First-principles data

Formula & Space group & System & Functional & Remark & Result & experimental value \\
\hline
matlockite (PbFCl) & P4/nmm & at 6 GPa & PBEsol & - & computed smallest direct gap 3.414 eV & PbFCl (P4/nmm) at ambient pressure: band gap = 5.2 eV (single crystal, reflection spectroscopy) \\
SnSi6C3 & Cm & +3.6% shear strain between [100] and [010] & PET-OMAD-S (machine-learned potential) & - & energy relative to the unstrained cell 3.080 meV/atom; shear stress 1.922 GPa & - \\
KMgSb & P4/nmm & - & PBE & - & computed band gap 1.3 eV & - \\
hcp Ag & P6_3/mmc & -1.5% biaxial strain in the (11-20) plane & PBEsol & - & density of states within about 0.2 eV of the Fermi level 0.284 states/eV per atom; mean Fermi velocity 12.89 10⁵ m/s; energy relative to the unstrained cell 4.198 meV/atom; mean in-plane stress, positive in tension -2.487 GPa & - \\
InGaAlN3 & Cm & - & SevenNet-0 (machine-learned potential) & without LO-TO splitting & top optical phonon 688 cm-1 & - \\
Ba3IrMn2O9 & R3m & -1.5% biaxial strain in the (0001) plane & RPBE & - & net moment 0.1 μB/atom & - \\
cubic CsHgCl3 & Pm-3m & - & PBE+D3 & - & volume 31 Å³/atom & volume = 32.20 Å³/atom (diffraction) \\
Sr2HfTiO6 & P4/mmm & - & PBEsol & - & bulk modulus 180 GPa & - \\
Zn2Cd4SeTe5 & Pmm2 & +1.6% biaxial strain in the (010) plane & PBEsol & - & volume 32 Å³/atom & - \\
Pt3SeS5 & P3m1 & +3% biaxial strain in the (0001) plane & LDA & doubtful & density of states within about 0.2 eV of the Fermi level 0.142 states/eV per atom & - \\
Sn2HfS6 & P-3m1 & -1% biaxial strain in the (0001) plane & r2SCAN+D3(BJ) & - & lattice constant a 3.609 Å; lattice constant c 17.86 Å; density 5.015 g/cm³; mean distance to the nearest neighbour 2.547 Å; shortest distance from Hf to its first shell of neighbours 2.532 Å; longest distance from Hf to its first shell of neighbours 2.532 Å & - \\
Ti2NBr & Pmm2 & +0.75% biaxial strain in the (001) plane & MACE-MPA-0 (machine-learned potential) & - & energy relative to the unstrained cell 0.938 meV/atom; mean in-plane stress, positive in tension 1.369 GPa & - \\